DFT results

Compound; Space group; measured; Functional; Unit cell dimension a [angstrom]; b lattice parameter [angstrom]; Lattice parameter c [angstrom]; β angle [degrees]
CoP₂ (cobalt diphosphide); P2₁/c; a = 5.55, b = 5.54, c = 5.61 Å (powder, on the paper's own axes); BEEF-vdW; 5.558; 5.563; 5.627; 114.45